DFT results

InAlPSb (P3m1)
functional: PBEsol
a-axis length: 4.251 angstrom
lattice constant c: 6.958 angstrom

rock-salt tin selenide(110), 4.2 Å film
functional: PBEsol
theoretical VBM–CBM gap: 1.14 eV
experiment: bulk SnSe (Pnma): band gap = 0.9 eV (indirect)

TiVSi4 (titanium vanadium silicide) (Amm2), (010) surface, 8.6 Å film
functional: PET-OMAD-S (machine-learned potential)
surface energy: 1.99 J m⁻²

tetragonal cesium bifluoride, point defect Cu_i×, 32-atom cell, from the pure elements
functional: PBE
remark: doubtful: it includes the strain energy of another functional's geometry
formation energy E_f: 3.40 eV

CuCoAl2 intermetallic (P4/mmm), (110) surface, 8.0 Å film
functional: PBE
D(E) averaged from about 0.2 eV below to about 0.2 eV above EF: 0.538 states/eV per atom

RuCo3Ni2 (Pmmm)
functional: PBEsol
theoretical VBM–CBM gap: 0.00 eV

TiPt2PdSi4 (titanium platinum palladium silicide) (Pm), point defect Sb_Si (site 1 of 4), 12.5% Sb
functional: LDA
D(E) averaged from about 0.4 eV below to about 0.4 eV above EF: 0.530 states/eV per atom

Sn2Si3 (tin silicide) (Cm), point defect O_i×, 30-atom cell, Si-rich
functional: PBEsol
formation energy E_f: -1.90 eV

CoNi3Si4 (cobalt nickel silicide) (Pm), point defect Ge_Si (site 3 of 4), 1 in 16
functional: PBE
remark: doubtful: it includes the strain energy of another functional's geometry
energy of substitution: 0.56 eV

lutetium tantalate (C2/m)
functional: PBE
cell volume per atom: 15.2 A^3/atom
experiment: LuTaO4 (P2/c): volume = 11.92 Å³/atom (diffraction)

Zr2CN (R-3m), B substituting for C, 1 in 8
functional: r2SCAN
energy of substitution: 1.13 eV

CsBa2PI2 (P-6m2), point defect Te_I, 1 in 8
functional: PBE0
theoretical widest band gap in the vicinity of the Fermi level: 1.815 eV
theoretical energy gap between occupied and unoccupied states: 0.000 eV
total spin magnetic moment of the cell: 1 μB
largest single-site spin moment (m_max): 0.231 μB

cubic cadmium fluoride(111), 19.0 Å film
functional: PBEsol
electron affinity: 5.40 eV
experiment: CdF2 (fluorite, Fm-3m): electron affinity = 4 eV (single crystal, photoemission yield)

RuMo intermetallic (R-3m), (11-20) surface, 9.7 Å film
functional: PBE
D(E) averaged from about 0.2 eV below to about 0.2 eV above EF: 1.105 states/eV per atom

Ti2GeSi3 (C2), (100) surface, 4.2 Å film
functional: PBEsol
D(E) averaged from about 0.2 eV below to about 0.2 eV above EF: 0.646 states/eV per atom

MnSb2Se4 (P-1), point defect v_Se× (site 4 of 4), 28-atom cell, from the pure elements
functional: rVV10
remark: not the ground state
formation energy E_f: 1.69 eV

rock-salt TiC (Fm-3m), (001) surface, 12.9 Å film
functional: SCAN
D(E) averaged from about 0.2 eV below to about 0.2 eV above EF: 0.129 states/eV per atom

Ag2CuSn intermetallic (Pmn21), (100) surface, 7.1 Å film
functional: PBEsol
D(E) averaged from about 0.2 eV below to about 0.2 eV above EF: 0.322 states/eV per atom

SnSi2Ge3 (Imm2)
functional: PET-OMat-S (machine-learned potential)
K0: 60 GPa

Hf2ZrS4Se2 (C2/m)
functional: PET-OMAD-S+D3(BJ) (machine-learned potential)
cell volume per atom: 21.2 A^3/atom

Ni2AuSn intermetallic (Fm-3m), (110) surface, 8.6 Å film
functional: PBE
D(E) averaged from about 0.2 eV below to about 0.2 eV above EF: 0.627 states/eV per atom

ScAl3N4 (scandium aluminum nitride) (P3m1), (11-20) surface, 6.4 Å film
functional: HSE06
theoretical VBM–CBM gap: 3.67 eV

magnesium indium selenide (R-3m), freestanding sheet, 2 layers
functional: r2SCAN
electron effective mass m*: 0.15 m₀

Co2Ag (I4/mmm)
functional: PBEsol
K0: 167 GPa

A-type Y2O3 (P-3m1), (0001) surface, 17.4 Å film
functional: LDA
remark: doubtful: it includes the strain energy of another functional's geometry
surface energy: 1.12 J m⁻²
experiment: Y2O3 (cubic, Ia-3): mean surface energy = 1.66 J/m² (surface enthalpy)

molybdenum phosphide(10-10) (P63/mmc), 8.3 Å film
functional: PBE
theoretical VBM–CBM gap: 0.00 eV
experiment: bulk MoP (P-6m2): band gap = 0 eV (a metal, no gap)

MnFe2Ni3 intermetallic (P2/m), (001) surface, 6.1 Å film
functional: PBEsol
mean NN distance: 2.440 angstrom
slab thickness between the outermost nuclei: 4.152 angstrom
closest atom–atom distance: 2.418 angstrom

Ti2HfCN2 (Imm2), Zr substituting for Ti (site 2 of 2), 1 in 10
functional: PBE
remark: doubtful: it includes the strain energy of another functional's geometry
energy of substitution: 0.08 eV

GaAl6As7 (gallium aluminum arsenide) (Cm), point defect v_As× (site 3 of 7), 42-atom cell, from the pure elements
functional: PBE
formation energy E_f: 3.97 eV

Ti2NbTa2C5 (titanium niobium tantalum carbide) (Cm), point defect Nb_Ti× (site 1 of 2), 30-atom cell, from the pure elements
functional: PBE
formation energy E_f: 0.75 eV

D019 Ti3Sn(0001) (P63/mmc), 7.1 Å film
functional: PBE
surface energy: 1.62 J m⁻²

Al7Ga2P3As6 (Cm)
functional: PET-MAD-S 1.6 (machine-learned potential)
K0: 71 GPa